Calculated properties

formula; space group; case; observed; functional; remark; result
MoS2Se6W3; -; two-dimensional structure; -; LAK; doubtful; ionization energy 5.33 eV
hexagonal Al3N8V3; P-6; -; -; PET-OMat-S (machine-learned potential); -; bulk modulus 163 GPa
Ga2Al2B3As7; I-4m2; -2.4% uniaxial strain along [100]; -; PBEsol; -; "hole mass (harmonic mean over directions) 0.198 m_e; energy relative to the unstrained cell 5.523 meV/atom; uniaxial stress, positive in tension -4.028 GPa"
rhombohedral Al2As7GaIn4; R3m; at the lattice parameters of In4GaAl2P7; -; PBE; -; "mean distance to the nearest neighbour 2.465 Å; mean distance from the As site to its 4 nearest neighbours 2.499 Å"
K4ZnBiAs; R3m; -; -; PBE; -; volume 41.8 Å³ per atom
Na3Cr3GeO8; P2/m; +1% uniaxial strain along [010]; -; PBEsol; -; magnetic moment 0.20 μB per atom
ilmenite NiO3Ti; -; +2.4% (0001) biaxial strain; unstrained NiO3Ti (R-3): volume = 10.11 Å³/atom (diffraction); rigid-ion Morse (force field); -; volume 10.7 Å³ per atom
tetragonal Co2CuNi; I4/mmm; -; -; LDA; -; "density of states within about 0.2 eV of the Fermi level 1.174 states/eV per atom; mean Fermi velocity 2.673 10⁵ m/s; spin polarisation near the Fermi level -72.74 %; largest spin moment on one atom 1.655 μB"